Computed values

r²SCAN+rVV10 predicts that Ta₂MoN₅ in Cmcm has an average volume per atom of 12 Å^3/atom.
r²SCAN predicts that DyPdSb in F-43m has an average volume per atom of 24 Å^3/atom.
r²SCAN predicts that Zn₅Ga₁₀Ge₅As₄P₁₆ in I-4 has an average volume per atom of 21 Å^3/atom.
r²SCAN+rVV10 gives BiInSe2 in P21/m an average volume per atom of 27 Å^3/atom.
r²SCAN gives Ba₅Pt₂In in I4/mcm an average volume per atom of 38 Å^3/atom.
r²SCAN+rVV10 predicts that CsC5 in C2/c has an average volume per atom of 13 Å^3/atom.
r²SCAN+rVV10 gives Al4GeSb2Te in I-42m an average volume per atom of 28 Å^3/atom.
r²SCAN predicts that YMn₂₆Co₂₇ in Pm-3m has an average volume per atom of 12 Å^3/atom.
r²SCAN+rVV10 gives CuAlP₄ in P4₁ an average volume per atom of 19 Å^3/atom.
r²SCAN predicts that BaNbF6 in R-3m has an average volume per atom of 24 Å^3/atom.
r²SCAN+rVV10 gives CsRbTl₂Te₄ in I422 an average volume per atom of 38 Å^3/atom.
r²SCAN+rVV10 predicts that CsB2C4N in P3 has an average volume per atom of 15 Å^3/atom.
HSE gives AgTaO3 in C2/c an average volume per atom of 15 Å^3/atom. In experiments on AgTaO3 (R3c), the volume is 12.10 Å³/atom (diffraction).
r²SCAN+rVV10 gives Ga2VO4(AsO4) in P3221 an average volume per atom of 14 Å^3/atom.
r²SCAN+rVV10 gives Cu₂SiSe₂S in Cmc2₁ an average volume per atom of 19 Å^3/atom.
r²SCAN predicts that Ti₈W₁₇Al₇ in Fm-3m has an average volume per atom of 16 Å^3/atom.
r²SCAN+rVV10 gives Li₃BiO₄ in P4₂/mnm an average volume per atom of 10 Å^3/atom.
r²SCAN predicts that KNaNiP₂ in Fmmm has an average volume per atom of 21 Å^3/atom.
r²SCAN predicts that Mg₃WO₆ in R-3 has an average volume per atom of 11 Å^3/atom.
r²SCAN+rVV10 predicts that Ag(BF4)F2 in C2/m has an average volume per atom of 13 Å^3/atom.
r²SCAN gives SrMgO₂ in Pnma an average volume per atom of 14 Å^3/atom.
r²SCAN+U gives Mg₈Mo₁₆O₃₁F in Cm an average volume per atom of 12 Å^3/atom.
r²SCAN predicts that MoSi₂N₄ in P6₃/mmc has an average volume per atom of 10 Å^3/atom.
r²SCAN gives ReAl₂ in I4/mmm an average volume per atom of 14 Å^3/atom.